[r2SCAN] orthorhombic NaTaO3 in No. 62, (101) surface plane: ionization potential = 5.6 eV
[r2SCAN] Y3Te4 in No. 65: volumetric mass density = 5.58 g/cm^3, energy above the convex hull of competing phases = -6 meV atom⁻¹, crystal binding energy relative to isolated atoms = 4.74 eV atom⁻¹, DOS at the Fermi level = 0.29 per eV per atom
[G0W0 with the Wannier-Mott model (from r²SCAN)] orthorhombic LiGaSe2 (remark: with the binding by the Wannier-Mott model): computed G0W0+BSE optical gap = 3.69 eV, lowest zero-momentum exciton energy E_X (G0W0/BSE) = 3.69 eV; vs experimental value: band gap 3.3 eV (powder, diffuse reflectance)
[r2SCAN] CaGaSn in No. 194: formation energy = -0.6 eV atom⁻¹
[isotropic Eliashberg theory in r²SCAN] WC-type VN in P-6m2: isotropic Eliashberg T_c = 0.0 K; vs experimental value: VN (Fm-3m): superconducting temperature 8.2 K
[r2SCAN] Ti4N in C2/m, (001) surface: surface energy per unit area = 2.1 J m⁻²
[r2SCAN] K2Te2 in No. 194: formation energy = -1.0 eV atom⁻¹
[PBEsol] TbCoGa5 in No. 123: modulus of rigidity = 63 GPa, elastic modulus (E) = 156 GPa
[HSE06] Ba3BiN in P63/mmc: total magnetic moment per atom = 0.0 Bohr magnetons per atom
[r2SCAN] HfGeS in P4/nmm: K_0 = 133 GPa
[r²SCAN+rVV10] AcSeBr in No. 14: volumetric mass density = 6.05 g/cm^3, crystal binding energy relative to isolated atoms = 5.03 eV atom⁻¹
[r²SCAN+rVV10] Ba2PrAlSe5 in Cmc21 (remark: 4f moments left out): total magnetic moment per atom = 0.0 Bohr magnetons per atom
[HSE06] rhombohedral BaCN2: computed E_g = 3.3 eV
[r2SCAN] Y2C2Te in No. 15: formation energy = -0.9 eV atom⁻¹
[r²SCAN, from the optical spectrum] VTe2 in No. 164: plasma frequency of the Drude term = 2.38 eV
[r2SCAN] Mg5Pd2In4 in No. 55: modulus of rigidity = 26 GPa, elastic modulus (E) = 69 GPa
[r²SCAN+rVV10, from the optical spectrum] Li3F2 in R-3m: plasma frequency of the Drude term = 3.84 eV
[r2SCAN] Ni2TiSi in No. 194: formation energy = -0.7 eV atom⁻¹
[r2SCAN] eta-W4Ni2C: cell volume per atom = 13 Å³ per atom
[HSE06] Sm3MnAlS7 in No. 173 (remark: 4f levels left out): computed smallest direct band-gap energy E_g,dir = 2.96 eV
[r2SCAN] Ta7(P2O7)8 in P-1, (010) surface: surface energy per unit area = 0.7 J m⁻²
[r2SCAN] Cu2ZnSiTe4 in I-4, temperature: 300: lattice thermal conductivity along the c axis at 300 K (BTE, r2SCAN) = 7.81 W/mK
[r2SCAN] Ca2NiPd2 in Cmce: Allen-Dynes logarithmic average frequency ω_ln calculated with the r2SCAN functional = 10.6 meV, electron–phonon coupling constant times mean square phonon energy = 27.6 meV²
[Boltzmann equation in PBEsol] K2CN2 in No. 12, temperature: 300, grain: 20: average fractional linewidth Γ/ω at T = 300 K from the phonon BTE with PBEsol force constants = 8.40 %
[r2SCAN] Hf5N2 in No. 15, (112) surface plane: work function Φ = 4.0 eV
[Meep, on r²SCAN] Ti4O3N in No. 221: wire-grid polarisation extinction ratio for 248 nm light = 4.0 dB, WGP transmittance at 248 nm = 69 %
[AMSET without the carriers' screening of phonons (r²SCAN's bands fitted to HSE06's, with spin-orbit coupling)] HgZn2Te3 in No. 9: AMSET hole drift mobility at T = 300 K = 66 cm²/(V s), AMSET-calculated p-type power factor maximized over carrier concentration at 300 K = 8.0 μW/(cm K²), p-type Seebeck coefficient S (10¹⁹ cm⁻³, 300 K, AMSET) = 261 μV K⁻¹, p-type zT_max at 300 K for an assumed κ_lat = 0.20, μ_h (AMSET, 300 K, second-best axis) = 63 cm²/(V s), 1/τ_POP (holes, pure crystal, 300 K) = 56.0 per ps
[r2SCAN] Sr5Cr5O14 in No. 166: modulus of rigidity = 70 GPa, elastic modulus (E) = 179 GPa
[HSE06] Ba2LuCuO4 in No. 123: computed E_g = 3.2 eV
[anisotropic Eliashberg theory in r²SCAN] Cu3TiSe4 in P-43m: T_c (anisotropic Eliashberg, r2SCAN) = 1.8 K
[r²SCAN+U] Cu3Co3Te2O12 in No. 199: formation energy = -1.1 eV atom⁻¹
[r²SCAN+rVV10] Hf4IrTl in No. 123, (103) surface plane: surface energy per unit area = 1.8 J m⁻²